Formula	Space group	experiment	Functional	Result
ThW2O8	P-3m1	-	DFT-HSE06	calculated direct band gap 5.96 eV
tetragonal K₂MgH₄	I4/mmm	-	HSE06+D3	calculated direct band gap 5.03 eV; mass density 1.74 g/cc; E_compound − E_competing phases -5 meV per atom
tetragonal mercury indium selenide	I4̄	band gap 1.45 eV	DFT-HSE06	calculated direct band gap 1.46 eV
tetragonal RbInAl₂Te₄	I422	-	DFT-HSE06	calculated direct band gap 2.74 eV